Within r2SCAN+D4, a (112̄0) slab of w-AlN (film 9.4 angstroms in thickness) is found to have an ionization energy of 6.02 eV. Experiment gives AlN (P63mc) an ionisation energy of 9.5 eV (air-exposed epitaxial film, unchanged after sputter and anneal, synchrotron ARUPS).
A (110) slab of ordered Cd₀.₅Zn₀.₅Te (No. 122) (film 8.9 angstroms in thickness) was studied in hybrid DFT (HSE06), where its calculated band gap equals 2.48 eV.
A (010) slab of ordered Hf₀.₅Zr₀.₅O₂ (No. 7) (film 15.1 angstroms in thickness) was studied in SevenNet-0 (machine-learned potential), where its γ_surf equals 1.49 J m⁻².
Within DFT (PBEsol), a (100)-cut slab of RuO₂ (thickness ≈ 9 Å, Se substituted for the outermost O) is found to have a mean NN distance of 1.998 Å, a thickness between the outermost atoms of 10.37 Å and a distance from a substituent to the closest unsubstituted atom of the slab of 2.405 Å.
A (001) film of IrCoSi2 (about 9 Å thick, with Ru for the outermost Ir) was studied in DFT (PBE), where its mean NN distance equals 2.339 Å, its thickness between the outermost atoms equals 7.654 Å and its distance from a substituent to the closest unsubstituted atom of the slab equals 2.354 Å.
Y₂O₃ (No. 167) was studied in PET-MAD-S 1.6 (machine-learned potential), where its atomic volume equals 14.6 Å³ per atom. Measurements on Y2O3 (Ia-3) find a volume of 14.87 Å³/atom (diffraction).
In₂AlGaP₄ (No. 8) was studied in DFT (r2SCAN), where its polycrystalline shear wave velocity equals 3.247 km/s and its θ_D from elastic constants equals 378.6 K.
A 2D slab of Bi₃Sb₂AsSe₃Te₆ was studied in HSEsol (remark: doubtful), where its ionization energy equals 5.88 eV.
Li₂TaNbO₆ (No. 148) was studied in DFT (PBE), where its volumetric mass density equals 5.870 g/cm^3, its mean NN distance equals 1.998 Å, its cell length a equals 5.210 Å, its c-axis lattice parameter equals 13.85 Å, its average distance between Nb and its 6 nearest neighbours equals 1.995 Å and its average distance between Ta and its 6 nearest neighbours equals 1.999 Å.
Within HSE06@PBE, a (100) slab of Al₄N₃F₃ (No. 5) (film 16.4 angstroms in thickness) is found to have an electron affinity χ of 2.81 eV.
VWO₄ (No. 7) was studied in WC (remark: doubtful: it includes the strain energy of another functional's geometry), where its heat of formation equals -2.08 eV per atom.
Within WC, a (100) slab of CoCu₄ (No. 12) (film 11.0 angstroms in thickness) is found to have a workfunction of 4.71 eV.
A (111) slab of Pd (No. 225) (film 11.4 angstroms in thickness) was studied in DFT (PBE), where its DOS within ~0.2 eV of E_F equals 2.325 states/eV per atom.
Within PW91, Ag₂ReTcO₈ (No. 82) is found to have a G_VRH of 12.52 GPa and a max. Γ phonon freq. (computed cell) of 929.7 1/cm.
Within DFT (PBEsol), ordered Si₀.₃₇₅Ge₀.₆₂₅ (No. 215) is found to have a heat of formation of 0.01 eV per atom.
Y₂ScAl₂In₃N₈ (No. 35) was studied in DFT (PBE), where its volumetric mass density equals 6.172 g/cm^3, its mean NN distance equals 2.218 Å, its cell length a equals 6.520 Å, its unit cell dimension b equals 9.146 Å, its c-axis lattice parameter equals 6.617 Å and its average distance between Sc and its 6 nearest neighbours equals 2.247 Å.